Calculated properties

| formula | symmetry | system | theory | remark | result | measured |
|---|---|---|---|---|---|---|
| Mg4SnGeSi2N8 | P1 | - | PBE | - | volume 11.9 Å³ per atom | - |
| SnSi4Ge5 | #82 | +2% strain along [100], no Poisson relaxation | GLLB-SC | - | theoretical Eg 0.85 eV | - |
| Ga2OTeI2 | #25 | same cell size and shape as Cr2OTeI2 | HSE06 | - | theoretical Eg 0.00 eV | - |
| PdIn4 | C2/m | - | PBEsol | - | heat of formation -0.14 eV/atom | - |
| tungsten molybdenum silicide W2MoSi6 | #21 | under biaxial strain of +0.8% in the (100) plane | PBEsol | - | volume 13.5 Å³ per atom | - |
| scandium gallium aluminum oxide ScGaAl2O6 | #164 | - | PBEsol | - | hole effective mass (harmonic mean over directions) 0.813 m₀ | - |
| InSb-I | - | - | SCAN | - | volume 34.3 Å³ per atom | volume 33.98 Å³/atom (diffraction) |
| hcp Cd | P63/mmc | at 2 GPa | PBEsol | - | volume 20.2 Å³ per atom | Cd (P63/mmc) at ambient pressure: volume 21.59 Å³/atom (diffraction) |
| zinc-blende GaN | - | - | AM05 | - | theoretical min. direct gap 1.766 eV | band gap 3.28 eV (zinc blende, direct) |
| tantalum vanadium carbide Ta2VC3 | #71 | under biaxial strain of +2.4% in the (100) plane | PET-MAD-S 1.6 (machine-learned potential) | - | volume 10.8 Å³ per atom | - |
| barium titanium silver antimonide BaTiAg2Sb4 | #99 | - | PET-OMAD-S (machine-learned potential) | - | heat of formation -0.34 eV/atom | - |
| Ga2SeS | - | sheet, biaxially strained in plane by +1.5% | MS2 | - | theoretical Eg 2.43 eV | - |
| Li5ZrNAs2 | #123 | - | MACE-MPA-0 (machine-learned potential) | - | bulk modulus B 64 GPa | - |
| lithium zinc antimonide LiZnSb | #129 | under biaxial strain of +1.5% in the (100) plane | PBE | doubtful | density of states within about 0.2 eV of the Fermi energy 0.077 states/eV per atom; half-trace of the in-plane stress tensor (compression negative) 1.158 GPa | - |
| TaNbN2 | Imm2 | +3% biaxial strain in the (001) plane | PBEsol | - | a-axis lattice constant 2.972 angstrom; b-axis length 2.973 angstrom; lattice constant c 10.08 angstrom; density 11.26 g/cc; average nearest-neighbor distance ⟨dNN⟩ 2.249 angstrom; shortest Nb–neighbor distance in the first coordination shell 2.262 angstrom | - |
| MgSiO3 | #155 | +2.4% strain along [1-100], no Poisson relaxation | HSE06@PBE | - | theoretical min. direct gap 6.624 eV | unstrained MgSiO3 (enstatite, Pbca): band gap 8.8 eV (300 K, normal-incidence specular reflectance) |
| cobalt platinum nickel germanide CoPt2NiGe4 | #6 | [100] axis strained uniaxially by -0.8% | LAK | - | density of states within about 0.2 eV of the Fermi energy 0.349 states/eV per atom | - |
| Pt3In3Sn2 | Pmm2 | - | PBE | doubtful: the k-mesh, or the interpolation on it, may be too coarse | volume 23.1 Å³ per atom | - |
| Ge6SSe3Te2 | #12 | at 3 GPa | LDA | - | theoretical Eg 0.00 eV | - |
| MoCo2Al intermetallic | #225 | [001] axis strained uniaxially by -1.5% | PBE | - | density of states within about 0.2 eV of the Fermi energy 0.878 states/eV per atom; Fermi-surface average of vF 2.446 10⁵ m/s; spin polarisation near the Fermi level 25.75 %; highest spin magnetic moment among all atomic sites 1.136 Bohr magnetons | - |
| strontium aluminum lead oxide SrAl2PbO6 | #123 | - | PW91 | - | volume 11.2 Å³ per atom | - |
| 1T-TaS2 | - | [1-100] axis strained uniaxially by +0.5% | PBE+D3(BJ) | without LO-TO splitting | ω_max(Γ) 376 cm^-1 | unstrained TaS2 (2H, P63/mmc): highest zone-centre phonon 404 cm⁻¹ (single crystal, 300 K, Raman spectroscopy) |
| CaZrCo5Ni5 intermetallic | #35 | - | PBE | doubtful: it includes the strain energy of another functional's geometry | heat of formation -0.02 eV/atom | - |
| tantalum molybdenum carbide TaMoC2 | #164 | - | PBE | - | heat of formation -0.11 eV/atom | - |
| Sc2InGaO6 | R3 | - | HSE06+D3(BJ)-ATM | - | theoretical Eg 5.44 eV | - |
| Ca2TiMnBi4 | P-4m2 | - | r2SCAN | doubtful: it includes the strain energy of another functional's geometry | heat of formation -0.47 eV/atom | - |
| Nb4AsP3 | Pmm2 | -1% biaxial strain in the (001) plane | SCAN | - | theoretical Eg 0.00 eV | - |
| Pb2GeSi5 | Cm | -3% uniaxial strain along [010] | revPBE | - | density of states within about 0.2 eV of the Fermi energy 0.101 states/eV per atom | - |
| ZrMoN2 | P-3m1 | - | r2SCAN | doubtful | density of states within about 0.2 eV of the Fermi energy 0.303 states/eV per atom | - |
| mercury gallium telluride HgGaTe2 | #166 | same cell size and shape as InGaTe2 | RPBE | - | Fermi-surface average of vF 11.10 10⁵ m/s | - |
| MoSSe | #187 | - | r²SCAN+D3(BJ)-ATM | - | G_VRH 35.76 GPa; Hill Young's modulus EH 87.07 GPa; elastic constant C11 206.6 GPa; elastic constant C12 51.96 GPa; elastic constant C13 9.60 GPa | - |
| MgCu2-type LaAl2 | - | - | PBE | - | heat of formation -0.51 eV/atom | formation enthalpy -0.522 eV/atom (298 K) |